Simulation summary

YSc2InN4 in I4/mmm, (100) surface, 4.6 Å film; RPBE; computed Eg^dir: 1.351 eV
trigonal Al2GaSb3 in P3m1, no. 156, (11-20) surface plane, 8.8 Å slab; PBE; computed Eg^dir: 1.150 eV
orthorhombic ordered Ga0.8Al0.2Sb in Imm2, no. 44, (100) surface plane, 6.5 Å slab; r2SCAN; computed Eg^dir: 0.465 eV [measured: Ga0.8Al0.2Sb (alloy, F-43m): band gap 0.94 eV (300 K, cast ingot, p-type 8.6e17 to 2.8e18 cm-3, optical)]
monoclinic ordered In0.75Ga0.25P in Cm, no. 8, (010) surface plane, 4.1 Å slab; r2SCAN+rVV10; computed Eg^dir: 2.322 eV [measured: In0.75Ga0.25P (P63mc): band gap 1.6 eV (nanostructure, 10 K, photoluminescence assigned to band-to-band emission)]
rhombohedral GeBi2Te4 in R3m, no. 160; HSE06; computed Eg^dir: 0.498 eV [measured: GeBi2Te4 (R-3m): band gap 0.18 eV]
Ga3Al2AsSb4 in Cm; HSE06@PBE; computed Eg^dir: 1.303 eV
hexagonal ordered Na0.75Li0.25S in P-6m2, no. 187, (11-20) surface plane, 10.8 Å slab; PBE+D3(BJ); computed Eg^dir: 1.218 eV
α-cristobalite silicon dioxide in P41212, no. 92, (001) surface plane, 5.2 Å slab; LDA; computed Eg^dir: 3.382 eV [measured: bulk SiO2 (P42/mnm): optical gap 8.75 eV (single crystal, 290 K, optical absorption threshold)]
wurtzite gallium(III) arsenide, (10-10) surface plane, 13.9 Å slab; HSE06@PBE; computed Eg^dir: 1.471 eV [measured: bulk GaAs (F-43m): band gap 1.42 eV (300 K, bulk)]
zinc-blende indium(III) phosphide; HSE06@PBE; computed Eg^dir: 1.077 eV [measured: band gap 1.35 eV (sphalerite, at Γ)]
zinc-blende CdTe in F-43m, (110) surface, 7.0 Å film; HSE06; computed Eg^dir: 2.232 eV [measured: bulk CdTe (F-43m): band gap 1.45 eV (bulk)]
antifluorite potassium bromoplatinate, (111) surface plane, 11.5 Å slab; HSE06@PBE; computed Eg^dir: 2.366 eV
monoclinic ordered Ge0.5Si0.5O2 in C2, no. 5, (001) surface plane, 19.0 Å slab; PBE; computed Eg^dir: 3.179 eV
α-arsenic(III) telluride in C2/m, no. 12, two-dimensional (2D) nanosheet, 2 layers thick; PBE+D3(BJ); computed Eg^dir: 0.582 eV [measured: bulk As2Te3 (C2/m): band gap 1.0 eV (298 K)]
rhombohedral BiSbTe3 in R-3m, no. 166, two-dimensional (2D) nanosheet, 3 layers thick; revPBE+D3(BJ); computed Eg^dir: 0.376 eV
orthorhombic ordered Mg0.5Zn0.5Te in Pmc21, no. 26, (110) surface plane, 3.9 Å slab; PBE; computed Eg^dir: 2.439 eV